Simulation summary

According to r2SCAN linear response, mean field, Ca3Fe2O5Br2 in I4/mmm has a mean-field Néel temperature T_N from linear-response theory of 1272 K.
At the r2SCAN level, CaAuP in F-43m shows a ρ of 6.73 g/cm³, an energy of cohesion of 3.66 eV atom⁻¹ and a density of states at the Fermi level of 0.01 per eV per atom.
According to r2SCAN+rVV10, zinc-blende CdSe has a magnetic moment of 0.00 μB per atom.
According to r2SCAN, PdAu2Ga6 in I4/mmm has a cell volume per atom of 18.4 A^3/atom.
According to r2SCAN+rVV10, Pb2Bi2O4Te in I41/amd has a ΔHf of -1.06 eV atom⁻¹.
According to r2SCAN+rVV10, chalcopyrite MgSiAs2 has a cell volume per atom of 23.2 A^3/atom.
At the PBE level, CrMnAs2 in P-3m1 shows a ρ of 6.66 g/cm³, an energy above the convex hull of competing phases of 39 meV atom⁻¹, an energy of cohesion of 3.68 eV atom⁻¹ and a density of states at the Fermi level of 0.60 per eV per atom.
According to r2SCAN, Zr2SnGeTe2 in I4/mmm has a magnetic moment of 0.00 μB per atom.
At the PBE level, NpAsTe in P4/nmm shows a cell volume per atom of 25.4 A^3/atom.
At the r2SCAN level, scheelite-type TlReO4 shows a ρ of 6.90 g/cm³, an energy above the convex hull of competing phases of -171 meV atom⁻¹ and an energy of cohesion of 5.16 eV atom⁻¹. Measurements on TlReO4 (phase not stated) find a density of 6.89 g/cm³.
At the r2SCAN+U level, K4Co3F12 in P4/mmm shows a magnetic moment of 0.26 μB per atom.
At the r2SCAN level, 1T-ZrS2 shows a ρ of 3.58 g/cm³, an energy above the convex hull of competing phases of -62 meV atom⁻¹ and an energy of cohesion of 5.66 eV atom⁻¹. When ZrS2 (P-3m1) is measured, the density is 3.82 g/cm³ (hexagonal, theoretical density) and the cohesive energy is 5.98 eV per atom (heats of formation).
At the PBE level, KGaO2 in Pna21 shows a ΔHf of -1.82 eV atom⁻¹.
At the r2SCAN level, FeIr in I41/amd shows a ρ of 15.57 g/cm³, an energy above the convex hull of competing phases of 104 meV atom⁻¹, an energy of cohesion of 5.99 eV atom⁻¹ and a density of states at the Fermi level of 0.69 per eV per atom.
At the r2SCAN level, Na2SrMnV2O8 in P21/c shows an average binding energy of the Na atoms of 2.76 eV atom⁻¹, a (V_filled − V_empty)/V_empty for Na insertion of 8.7 %, an average voltage for full Na extraction of 2.76 V, an energy above the convex hull of competing phases for the host emptied of all sodium of 10 meV atom⁻¹ and an energy above hull after full Na removal of 10 meV atom⁻¹.
According to r2SCAN, Li2MgBeH6 in P21/m has a ΔHf of -0.28 eV atom⁻¹.
At the r2SCAN level, K5Ag3F12 in P-1 (remark: the magnetic order is undecided) shows a maximum local magnetic moment of 0.59 μ_B, a saturation magnetic polarisation Js of 0.00 T, a Fermi-level spin polarization magnitude of 43 % and an energy of the lowest non-ferromagnetic order relative to the ferromagnetic state of -1 meV per magnetic atom.
At the r2SCAN level, Hf2Ni4Be13 in C2/m shows a ΔHf of -0.34 eV atom⁻¹.
According to r2SCAN, Rb2Li4Te3 in I4/mmm has a magnetic moment of 0.00 μB per atom.
According to r2SCAN, NaCuF3 in Pnma has a ΔHf of -2.32 eV atom⁻¹.
At the r2SCAN level, YAu2Ga3 in P6/mmm shows a ΔHf of -0.46 eV atom⁻¹.
According to PBEsol+U, Mn2F5 in C2/m (remark: without LO-TO splitting) has a highest-frequency Γ mode without LO–TO splitting of 580 cm^-1.
At the r2SCAN+U, with Eu²⁺ and U = 5 eV level, EuBe2(BO3)2 in P-1 shows a bottom of the unoccupied 4f states (r2SCAN+U) of 13.1 eV and an energy position of the topmost occupied 4f state from r²SCAN+U of 2.5 eV.
At the r2SCAN level, KCoH8 in I-4m2 shows a ρ of 1.80 g/cm³ and an energy of cohesion of 2.46 eV atom⁻¹.
At the r2SCAN level, cubic Pb2ScTaO6 in Fm-3m shows a magnetic moment of 0.00 μB per atom.
At the r2SCAN level, B2O3 in Cmcm shows a cell volume per atom of 10.0 A^3/atom. In experiments on B2O3 (P3121), the volume is 9.05 Å³/atom (diffraction).
According to PBE, LaGdFeC2 in Pnma has a ΔHf of -0.17 eV atom⁻¹.
At the HSE06 level, InSnI3 in R3c shows a calculated E_gap of 1.73 eV.
At the r2SCAN level, BaTa2Se4 in Pmm2 (no spin) shows a cell volume per atom of 25.1 A^3/atom.
At the HSE06 level, LiTlO2 in P-4m2 shows a calculated E_gap of 1.53 eV.
At the r2SCAN level, Pt2PdSi in Imma shows a magnetic moment of 0.00 μB per atom.
At the r2SCAN level, Na3MgSbO5 in C2/m shows a ΔHf of -2.07 eV atom⁻¹.